Calculated properties

compound; symmetry; case; theory; remark; result; experiment
Al2PdPt; No. 225; -; RPA@r²SCAN; -; ΔE_f -0.96 eV per atom; -
AgAu4Sn3; No. 25; uniaxial [001] strain of +2%; optB88-vdW; doubtful: it relaxed to a cell whose proportions differ from the given one's by over 8%; "average DOS within approximately ±0.2 eV of the Fermi level 0.377 states/eV per atom; strain energy 0.299 meV per atom; stress along the uniaxial loading direction (positive for tension) 0.117 GPa"; -
S2Se2Sn5Te; No. 160; ε_biax = +1.2% in the (10-10) plane; GGA-PBEsol; without LO-TO splitting; maximum zone-center phonon frequency (no LO-TO splitting) 209 1/cm; -
Mo2IrSi3; P4/mmm; -; GGA-PBEsol; -; "C33 359.6 GPa; C44 68.81 GPa; directionally averaged bare plasma frequency 6.386 eV; Drude plasma frequency for light polarized in the basal plane 6.771 eV; c-axis Drude plasma frequency 5.539 eV; directionally averaged resistivity–mean free path product 7.580 10⁻¹⁶ Ω m²"; -
PbSn3TeSe3; Amm2; -; HSE; doubtful: it includes the strain energy of another functional's geometry; formation energy referenced to the Cmmm phases of PbSn3Te4 and PbSn3Se4 1.771 meV per atom; -
CaSe3Sn2; No. 71; -; r²SCAN+D3(BJ); -; calculated lowest direct band-gap energy E_dir 0.874 eV; -
Pb2S2SeSn; No. 15; -; r²SCAN; -; ΔE_f -0.59 eV per atom; -
PtS4Sn; No. 164; -; DFT-LDA; -; m_e* 0.43 m_0; -
Ge2Ir; No. 191; -; WC; -; average DOS within approximately ±0.2 eV of the Fermi level 0.837 states/eV per atom; -
MnTi3; No. 71; under 3 GPa pressure; r²SCAN; -; "longest Ti–X distance (X = first-shell neighbor) 3.028 Å; (V − V_0)/V_0 -1.991 %"; -
Co2RuSn; No. 225; -; r²SCAN; -; lowest zone-centre optic mode frequency (negative when imaginary) 154.5 1/cm; -
B3Ca5FO9; No. 8; -; r²SCAN; -; calculated lowest direct band-gap energy E_dir 4.905 eV; -
Ga2SSe; No. 160; -; PET-MAD-S 1.6+D3(BJ) (machine-learned potential); -; ΔE_f -0.76 eV per atom; -
MnNbO6V; No. 1; -; GGA-PBEsol; doubtful; m_e* 2.98 m_0; -
AlTaTiW; No. 99; -; HSE; doubtful: it includes the strain energy of another functional's geometry; ΔE_f -0.26 eV per atom; -
LaNaOSe; No. 129; -; DD-RSH-CAM+SOC; -; calculated energy band gap 4.18 eV; -
AgAu2Zn; No. 123; under 6 GPa pressure; HSE; -; average volume per atom 16.0 A^3/atom; -
Pb3SeTe4Zn2; No. 160; -; HSE; -; calculated energy band gap 1.13 eV; -
In7PSb6; No. 119; -; PBEsol+D3; doubtful: it includes the strain energy of another functional's geometry; ΔE_f -0.07 eV per atom; -
BiGa2Sb; No. 122; -; r²SCAN; -; "length of lattice vector a 6.242 Å; lattice constant c 12.47 Å; mass per unit volume 6.426 g cm⁻³; nearest-neighbor distance averaged over all atoms 2.684 Å"; -
zincite (OZn); -; uniaxial [1-100] strain of -0.5%; rigid-ion Morse (force field); -; lowest zone-centre optic mode frequency (negative when imaginary) 109.5 1/cm; -
CNTaTi; No. 160; -; GGA-PBEsol; -; average volume per atom 10.2 A^3/atom; -
Ba3O9SrTa2; No. 164; ε_biax = +1.2% in the (10-10) plane; GGA-PBEsol; -; calculated energy band gap 3.46 eV; -
Au2SnZn; No. 225; keeping the MgAu2Sn lattice; WC; -; "average DOS within approximately ±0.2 eV of the Fermi level 0.397 states/eV per atom; mean magnitude of the group velocity on the Fermi surface 11.53 10⁵ m/s"; -
hexagonal CW; No. 187; ε_biax = -1.5% in the (11-20) plane; GGA-PBEsol; without LO-TO splitting; maximum zone-center phonon frequency (no LO-TO splitting) 650 1/cm; -
GeO3Zn; No. 148; keeping the ZnSnO3 lattice; HISS; -; calculated lowest direct band-gap energy E_dir 3.901 eV; -
Y2RuPdZn; Imm2; -; GGA-PBEsol; -; "average DOS within approximately ±0.2 eV of the Fermi level 0.551 states/eV per atom; G_H 35.94 GPa; Young's modulus E in the Hill approximation 97.18 GPa; Voigt-Reuss-Hill Poisson ratio ν_VRH 0.352; polycrystalline longitudinal elastic wave velocity v_l 4.545 km s⁻¹; S-wave velocity of the polycrystalline material 2.171 km s⁻¹"; -
PtRh2Ru; No. 119; -; PET-OMat-S (machine-learned potential); -; bulk modulus B_0 257 GPa; -
N3NbTa2; No. 194; -; GGA-PBEsol; -; "lowest zone-centre optic mode frequency (negative when imaginary) 78.21 1/cm; phonon-limited basal-plane resistivity at room temperature 16.25 μΩ·cm; phonon-limited electrical resistivity ρ_c at room temperature 22.65 μΩ·cm; EPC constant λ 0.324; mean free path of electrons at room temperature 10.34 nm"; -
Au2CsF3; No. 71; -; vdW-DF3-opt2; -; average volume per atom 20.3 A^3/atom; -
HfCdZn4; P4/mmm; -; N12; -; average volume per atom 16.4 A^3/atom; -
anatase O2Ti; No. 141; uniaxial [100] strain of -0.75%; PET-MAD-S 1.6+D3(BJ) (machine-learned potential); -; average volume per atom 11.2 A^3/atom; unstrained O2Ti (I41/amd): volume = 11.35 Å³/atom (298 K, diffraction)